Computed values

Formula; Symmetry; experiment; Theory; Formation energy per atom [eV atom⁻¹]
nickelphosphide (trinickel phosphide); -; formation enthalpy = -50.2 kcal/mol (298 K); DFT-LDA; -0.5
CuAl2-type iron digermanide; -; -; DFT (r2SCAN); 0.1
orthorhombic barium hydride; -; formation enthalpy = -172 kJ/mol, or -0.594 eV/atom (α, PbCl2 type, 298 K); hybrid DFT (HSE06); -0.6
rhombohedral cesium germanium chloride; R3m; -; PBE+D3; -1.5
KI (potassium iodide); Fm3̄m; formation enthalpy = -327.65 kJ/mol (298 K); revTPSS; -1.6
Na₂In₂GeS₆; Cc; -; optB88-vdW; -0.8
ErPt₂; Fd3̄m; formation enthalpy = -323.3 kJ/mol, or -1.117 eV/atom (powder, direct synthesis calorimetry); OFR2; -1.2
Magnéli phase tetravanadium heptoxide; -; formation enthalpy = -631 kcal/mol, or -2.49 eV/atom (298 K); RPBE; -2.2
Na2B8O13; P21/c; formation enthalpy = -1413.2 kcal/mol (298 K); HSE06+D3; -2.5
Zr₂Ag; I4/mmm; -; PET-OMat (a learned potential that was trained on PBE), at its own relaxed structure and not DFT's; -0.1
K₃B₆O₁₀Br; R3m; -; r2SCAN+D4; -2.6
Fe2P-type Pd₂Ge; -; -; DFT (PBEsol); -0.6